crystal, space group, method, volume [Å³/atom], expt.
As2O3, Fdd2, r2SCAN+rVV10, 16.0, As2O3 (P21/c): volume 15.74 Å³/atom (diffraction)
Ba2MgCd3Bi4, P4/nmm, r2SCAN+rVV10, 32.0, -
Cr(IO3)3, P63, r²SCAN, 14.7, -
copper dichloride, I-42d, r2SCAN+rVV10, 22.9, CuCl2 (C2/m): volume 21.92 Å³/atom (diffraction)
CoNi4Zn2Al3, P4/mmm, r²SCAN, 11.6, -
NaFe2Ge2, I4/mmm, PBE, 16.1, -
iron diiodide, P-3m1, r2SCAN+rVV10, 31.5, -
ReTeCl, P-1, r2SCAN+rVV10, 25.7, -
Nb3Ir3Ga2As, I-4m2, r²SCAN, 18.0, -
tungsten dinitride, P-3m1, PBE, 15.1, WN2 (R-3m): volume 13.18 Å³/atom (diffraction)
CdFe2S4, Pban, r²SCAN, 24.8, -
TlSrF3, P21/m, r²SCAN, 20.8, -
Cs2Mn2Au15, R-3m, r²SCAN, 21.1, -
ZrTeO4F2, P1, r²SCAN, 14.3, -
Fe9Si3O16, Pm, r2SCAN+U, 10.2, -
Ba2AgSbO6, Fm-3m, r²SCAN, 14.3, -
ZnMnTc2O6, R3, r²SCAN, 10.8, -
NaNiBe12, Fm-3c, r2SCAN+rVV10, 9.9, -
TiSCl, Pmmn, HSE06+D3, 20.0, -
UAsN, P4/nmm, r2SCAN+rVV10, 18.3, -
CuPS3, C2/m, HSEsol, 20.7, -
HfNiP, I41md, r²SCAN, 14.4, -
TaMoB4, P6/mmm, r²SCAN, 8.9, -
PdPtI4, P21, rev-vdW-DF2, 31.9, -
WTeO6, R-3, r²SCAN, 12.2, -
Mn2Cr4Te7S, R3m, r²SCAN, 26.1, -
Eu3PI3, R-3c, r2SCAN+rVV10, 34.5, -
Zn3SnO2N2, Pm, r²SCAN, 12.7, -
RaPtO3, P63mc, vdW-DF3-opt2, 16.2, -
TiV2Cr, F-43m, PBE, 13.7, -
InNb(PO4)2, C2/m, r²SCAN, 15.7, -
MnIr2Ga4, R-3m, r²SCAN, 15.1, -